With AM05+SOC, we obtain for PdNiSi (P3m1) (+1% uniaxial strain along [1-100]) a calculated band gap of 0.00 eV.
With r2SCAN, we obtain for hexagonal Ta$_5$Si$_3$ a V/N of 15.9 A^3/atom. In experiments on Ta5Si3 (I4/mcm), the volume is 15.76 Å³/atom (diffraction).